We ran optB88-vdW on HfSnO4 (Cmmm) (-2.4% uniaxial strain along [100]) and found that its mean atomic volume is 12.4 Å³ per atom.
When HfGeO4 (P-4m2) (on the lattice of HfZrO4) is calculated with GW (G0W0 from PBE), the computed minimum vertical band gap is 0.727 eV.
We ran Stillinger-Weber (force field) on ordered Cd0.5Hg0.5S0.5Te0.5 (R3m) and found that its mean atomic volume is 29.1 Å³ per atom.
When a sheet of W2MoS6 (both in-plane lattice constants changed by -0.5%) is calculated with Stillinger-Weber (force field), the strain energy Es is 0.656 meV per atom and the average in-plane stress σ2D (+ tensile, − compressive) is -0.758 N/m.
We ran PBE+D3(BJ) on ordered W0.75Mo0.25S0.5Se1.5 (Pm) (+3% strain along the [010] axis, no transverse cell relaxation) and found that its mean nearest-neighbour (NN) spacing is 2.470 Å, its min. W–1NN distance is 2.394 Å and its longest W bond length in the first coordination shell is 2.553 Å.
We ran HSE06@PBE on In3GaN4 (P63mc) and found that its computed minimum vertical band gap is 1.163 eV.
Experimentally, BaTiO3 (P4mm) has a band gap of 3.2 eV (undoped). When tetragonal BaTiO3 (P4mm) is calculated with WC, the computed bandgap energy is 1.76 eV.
We ran r²SCAN on ordered W0.5Mo0.5O3 (Pc) and found that its cell parameter a is 7.266 Å, its b-axis length is 5.375 Å, its cell length c is 5.516 Å, its density ρ is 5.793 g/cc, its mean nearest-neighbour (NN) spacing is 1.789 Å and its lattice parameter β (conventional cell) is 90.94 °.
When HgSi4 (Fmmm) is calculated with PBE, the density of electronic states g(E) within roughly 0.4 eV on either side of the Fermi level is 0.334 states/eV per atom.
We ran r2SCAN+rVV10 on ordered HgS0.5Se0.5 (Amm2) and found that its density of electronic states g(E) within roughly 0.2 eV on either side of the Fermi level is 0.326 states/eV per atom and its avg. Fermi velocity vF is 6.430 10⁵ m/s.
When Dy3CoBi5 (P63/mcm) is calculated with PBE, the E_form is -0.40 eV/atom.
In the lab, Nb (Im-3m) at ambient pressure shows a plasma energy of 7.21 eV (from infrared Drude fit, optical) and a product of resistivity and mean free path of 3.72 10⁻¹⁶ Ω m² (the material constant of Mayadas et al.). We ran PBEsol on Nb (Im-3m) (under 12 GPa pressure) and found that its density of electronic states g(E) within roughly 0.2 eV on either side of the Fermi level is 1.398 states/eV per atom, its avg. Fermi velocity vF is 6.012 10⁵ m/s, its isotropically averaged Drude plasma energy is 9.967 eV and its bulk resistivity × MFP, directional mean is 3.655 10⁻¹⁶ Ω m².
Measurements on GdRhIn5 (P4/mmm) find a = 4.606, c = 7.439 Å (single crystal, single-crystal X-ray diffraction). When GdRhIn5 (P4/mmm) is calculated with PBEsol, the density ρ is 8.837 g/cc, the mean nearest-neighbour (NN) spacing is 2.867 Å, the cell parameter a is 4.600 Å, the cell length c is 7.408 Å and the average Gd-site bond length (12 nearest neighbors) is 3.220 Å.
When Ba2LaNbO6 (C2/m) (-1% biaxial strain parallel to (100)) is calculated with PW91, the average electron effective mass is 0.76 mₑ.
We ran non-SCC DFTB (tight binding) on willemite-II Si3N4 ([001] axis strained uniaxially by -1.5%) and found that its strain energy Es is 1.907 meV per atom and its σ_uniaxial (tensile > 0) is -4.251 GPa.
We ran PBEsol on NbMoN2 (P-6m2) (under 20 GPa pressure) and found that its density of electronic states g(E) within roughly 0.2 eV on either side of the Fermi level is 0.345 states/eV per atom.
When HfN (Fm-3m) is measured, the shear modulus is 202 GPa (cubic), the Young's modulus is 498 GPa (rock salt, orientation average from single-crystal elastic constants), the C11 is 679 GPa (rock salt) and the C12 is 119 GPa (295 K, neutron scattering). When rock-salt HfN is calculated with PBEsol, the density of electronic states g(E) within roughly 0.2 eV on either side of the Fermi level is 0.300 states/eV per atom, the avg. Fermi velocity vF is 11.01 10⁵ m/s, the G_Hill is 168.4 GPa, the E_Hill is 422.6 GPa, the elastic stiffness coefficient c11 is 627.9 GPa and the elastic stiffness coefficient c12 is 117.4 GPa.
In the lab, MnNi3 (Pm-3m) shows a saturation moment per atom of 1.1 μB (Cu3Au type, 0 K, ordered state). When L12 MnNi3 is calculated with PBEsol, the net magnetization is 1.13 μ_B/atom.
Experiment gives Pt (Fm-3m) a shear modulus of 60.9 GPa (annealed), a Young's modulus of 171 GPa (298 K, commercially pure), a C11 of 347 GPa (fcc) and a C12 of 250.7 GPa (cubic, single crystal). We ran PBE on Pt (Fm-3m) and found that its density of electronic states g(E) within roughly 0.2 eV on either side of the Fermi level is 1.888 states/eV per atom, its avg. Fermi velocity vF is 4.041 10⁵ m/s, its G_Hill is 55.81 GPa, its E_Hill is 155.8 GPa, its elastic stiffness coefficient c11 is 307.9 GPa and its elastic stiffness coefficient c12 is 220.1 GPa.
When Ga6BSi2 (P-62m) is calculated with PET-OMat-S (machine-learned potential), the E_form is 0.34 eV/atom.
We ran r²SCAN on TiMoS2Te2 (P-6m2) and found that its density of electronic states g(E) within roughly 0.2 eV on either side of the Fermi level is 0.651 states/eV per atom.
We ran r²SCAN on Ru2CoNiSi8 (Cm) ([001] axis strained uniaxially by -2%) and found that its density of electronic states g(E) within roughly 0.4 eV on either side of the Fermi level is 0.267 states/eV per atom, its strain energy Es is 3.344 meV per atom and its σ_uniaxial (tensile > 0) is -3.913 GPa.
When TeSe3 (P4/mmm) is calculated with LDA (remark: doubtful), the density of electronic states g(E) within roughly 0.2 eV on either side of the Fermi level is 0.489 states/eV per atom.
When CuMg (Pm-3m) is calculated with AM05, the mean atomic volume is 15.2 Å³ per atom.
In the lab, CaPd2Ge2 (I4/mmm) shows a = 4.322, c = 9.967 Å (ThCr2Si2-type tetragonal, 300 K, powder XRD). We ran PBEsol on CaPd2Ge2 (I4/mmm) and found that its cell parameter a is 4.276 Å, its cell length c is 10.07 Å, its density ρ is 7.178 g/cc and its mean nearest-neighbour (NN) spacing is 2.644 Å.
When Co2AgPd (P2/m) is calculated with PET-OMat-S (machine-learned potential), the incompressibility is 147 GPa.
When ZnS (F-43m) is measured, the band gap is 3.54 eV (β, 300 K). We ran HSE06 on zinc-blende ZnS (F-43m) and found that its computed bandgap energy is 3.24 eV.
We ran PBE on GaIn2NAs2 (I-4m2) (remark: doubtful) and found that its elastic stiffness coefficient c44 is 40.56 GPa, its Voigt-Reuss-Hill Poisson ratio ν_VRH is 0.298, its Vickers hardness predicted by an empirical model is 4.850 GPa, its polycrystalline longitudinal sound velocity is 4.436 km/s, its polycrystalline transverse sound velocity is 2.381 km/s and its elastic Debye temperature θD is 279.8 K.
When Cu4AlSi (P-6m2) is calculated with SevenNet-0 (machine-learned potential) (remark: without LO-TO splitting), the maximum zone-center phonon frequency (no LO-TO splitting) is 316 1/cm.
We ran r²SCAN on CaMnAsBi (I4/mmm) (+3% biaxial strain parallel to (001)) and found that its largest local magnetic moment (spin contribution) is 3.961 μ_B.
When purple plague (AuAl2) ([111] axis strained uniaxially by -1%) is calculated with r²SCAN, the density of electronic states g(E) within roughly 0.2 eV on either side of the Fermi level is 0.294 states/eV per atom, the avg. Fermi velocity vF is 11.11 10⁵ m/s, the strain energy Es is 0.937 meV per atom and the σ_uniaxial (tensile > 0) is -1.583 GPa.
We ran HSE03 on Al2B2N3P (P-6m2) and found that its computed minimum vertical band gap is 1.159 eV.